According to PBEsol, cubic In$_5$ZnS$_8$ (space group F$\bar{4}$3m, #216) has a volume per atom of 22 Å3/atom.
According to r2SCAN, orthorhombic NbSc$_3$P$_2$ (space group Pmc2$_1$, #26) has a volume per atom of 18 Å3/atom.
At the r2SCAN level, rhombohedral Ag$_2$Sr$_3$ (space group R$\bar{3}$, #148) shows a net magnetic moment μ of 0.0 μB/atom.
According to linear response in PBEsol, hcp Cd (space group P63/mmc) (remark: relaxed again to a c axis 6% shorter than its try's) has an electron-phonon coupling constant of 0.42. In the lab, it shows an electron–phonon coupling constant of 0.38 (by McMillan's formula, inverted McMillan formula from Tc and the Debye temperature).
At the r²SCAN+U level, Al$_2$MnO$_4$ spinel (space group Fd$\bar{3}$m, #227) shows a formation energy of -3.0 eV/atom. Measurements on it find a formation enthalpy of -501.4 kcal/mol (spinel, 298 K).
According to r2SCAN, a cubic Zn$_4$OS$_3$(221) slab (space group P$\bar{4}$3m, #215) has a surface formation energy of 0.7 J m-2.
According to r2SCAN, orthorhombic MgBaF$_4$ (space group Cmc2$_1$, #36) has an a-axis lattice thermal conductivity at 300 K (r2SCAN, phonon BTE) of 1.98 W m-1 K-1, a r2SCAN lattice thermal conductivity κ$_L$ in the b direction at 300 K from the phonon Boltzmann equation of 1.26 W m-1 K-1, a phonon thermal conductivity along the c axis at 300 K from r2SCAN Boltzmann transport calculations of 1.82 W m-1 K-1, a Λ$_{50}$ at 300 K (phonon BTE, r2SCAN) of 16.6 nm, an average LTC at 300 K excluding isotope scattering, from r2SCAN Boltzmann transport calculations of 1.69 W m-1 K-1 and a τ$_{4ph}$⁻¹/τ$_{tot}$⁻¹ for heat-carrying modes (r2SCAN-BTE, T = 300 K) of 15.0 %.
According to r2SCAN, hexagonal Zr$_2$Hf (space group P6/mmm, #191) has a formation energy of 0.0 eV/atom.
At the anisotropic Eliashberg theory in r²SCAN level, monoclinic Rh$_5$B$_2$ (space group C2/c, #15) shows an anisotropic Eliashberg T$_c$ (r2SCAN) of 2.9 K.
At the r2SCAN level, a cubic InRuSc$_2$(100) slab (space group Fm$\bar{3}$m, #225) shows a surface formation energy of 1.2 J m-2.
At the derived from AMSET without the carriers' screening of phonons (r²SCAN's bands fitted to HSE06's, with spin-orbit coupling), and from the phonons' Boltzmann equation (r²SCAN) level, hexagonal Sr$_3$CoC$_3$N$_3$ (space group P6$_3$/m, #176) shows a dimensionless figure of merit at 600 K, optimized over hole concentration, with the phonon thermal conductivity scaled from 300 K of 0.138.
According to r2SCAN, a tetragonal Cu$_5$GeP(112) slab (space group P4/mmm, #123) has a surface formation energy of 1.0 J m-2.
According to G₀W₀@r²SCAN, monoclinic WSn$_3$O$_6$ (space group C2/c, #15) has a G0W0 onset of fast impact ionisation for electrons of 6.4 eV, a calculated G₀W₀ QP energy gap taken as input to the ionization rates of 3.21 eV, a G0W0 onset energy for rapid impact ionization by hot holes of 5.9 eV and a G0W0 electron lifetime at 15 eV above the CBM of 0.75 fs.
According to full matrix elements in PBEsol, on HSE06's bands, CdZnGe2P4 (space group I-4) has a μ$_h$ from full matrix elements of 290 cm²/Vs.
According to r2SCAN, tetragonal Ba$_2$O (space group P4/nmm, #129) has a ΔR between polarizations at 633 nm of 13 points.
According to r²SCAN with independent particles and HSE06's gap, at long wavelengths, O-form P$_2$O$_5$ has an IPA birefringence Δn(0) in the static limit of 0.046 and a static refractive index in the independent-particle approximation of 1.57. In the lab, it shows a size of the birefringence of 0.044 (orthorhombic (metastable)) and a refractive index of 1.545 (O-form, orthorhombic, at 589 nm, least principal value).